Simulation summary

* delta1-MoN: PET-MAD-S 1.6 (machine-learned potential) elastic constant C44 89.99 GPa, Poisson's ratio (Hill average) 0.310, longitudinal speed of sound in a polycrystal 6.755 km/s, transverse speed of sound in a polycrystal 3.546 km/s, elastic Debye temperature 546.2 K
* rhombohedral BaMgSeTe [R3m]: SevenNet-l3i5+D3(BJ) (machine-learned potential) elastic constant C44 21.73 GPa
* trigonal ordered InSe$_{0.75}$S$_{0.25}$ [P3m1], P3m1 order with 0% unlike pairs: PET-OMat-S+D3(BJ) (machine-learned potential) elastic constant C44 9.55 GPa, highest zone-centre vibration of the computed cell 266.0 cm⁻¹, energy relative to the P3m1 order with 17% unlike pairs -0.456 meV/atom
* cubic MgZrAgTl intermetallic [F$\bar{4}$3m]: DFT (PBE) elastic constant C44 39.53 GPa, Poisson's ratio (Hill average) 0.336, longitudinal speed of sound in a polycrystal 3.715 km/s, transverse speed of sound in a polycrystal 1.846 km/s, elastic Debye temperature 222.9 K
* trigonal hafnium zirconium aluminum nitride HfZrAlN$_{3}$ [P3m1]: MACE-MPA-0 (machine-learned potential) elastic constant C44 103.1 GPa, Poisson's ratio (Hill average) 0.294, longitudinal speed of sound in a polycrystal 6.545 km/s, transverse speed of sound in a polycrystal 3.532 km/s, elastic Debye temperature 528.0 K
* Pd2Co3 [R-3m]: EAM (force field) elastic constant C44 55.00 GPa
* tetragonal ordered In$_{0.5}$Ga$_{0.5}$N [P4/mmm]: MACE-MPA-0 (machine-learned potential) elastic constant C44 130.9 GPa
* moissanite-6H (SiC), started as P63mc: SevenNet-l3i5+D3(BJ) (machine-learned potential) elastic constant C44 106.6 GPa, energy relative to the wurtzite structure -1.76 meV/atom, Poisson's ratio (Hill average) 0.259, Vickers hardness (empirical estimate) 18.87 GPa, longitudinal speed of sound in a polycrystal 10.88 km/s, transverse speed of sound in a polycrystal 6.208 km/s [expt.: C44 169 GPa (6H, single crystal), Poisson's ratio 0.16 (α (mainly 6H), ceramic, hot-pressed, Al-based sintering aid, ultrasonic wave speeds), Knoop hardness 2480 kgf/mm² (6H), longitudinal speed of sound 13260 m/s (6H, 300 K); SiC (phase not stated): transverse speed of sound 7.74 km/s (ceramic, SiC-B grade, density 3.23 g/cm3)]
* trigonal ordered GaTe$_{0.25}$Se$_{0.5}$S$_{0.25}$ [P3m1]: SevenNet-l3i5+D3(BJ) (machine-learned potential) elastic constant C44 5.18 GPa, Poisson's ratio (Hill average) 0.330
* rock-salt ZrN [Fm-3m]: DFT-LDA elastic constant C44 125.6 GPa, Poisson's ratio (Hill average) 0.255, longitudinal speed of sound in a polycrystal 8.241 km/s, transverse speed of sound in a polycrystal 4.726 km/s, elastic Debye temperature 689.5 K [expt.: C44 138 GPa (rock salt), Poisson's ratio 0.26, Debye temperature 515 K (B1, calorimetric, computed per mole of metal atoms, not per mole of all atoms, low-temperature specific heat)]
* cubic tungsten sulfide WS$_{3}$ [Pm$\bar{3}$m]: DFT (PBE) elastic constant C44 23.11 GPa
* CuAu-ordered GaAs$_{0.5}$Sb$_{0.5}$: MACE-MPA-0 (machine-learned potential) elastic constant C44 39.05 GPa, Poisson's ratio (Hill average) 0.271, Vickers hardness (empirical estimate) 4.146 GPa, longitudinal speed of sound in a polycrystal 4.093 km/s, transverse speed of sound in a polycrystal 2.293 km/s, elastic Debye temperature 254.1 K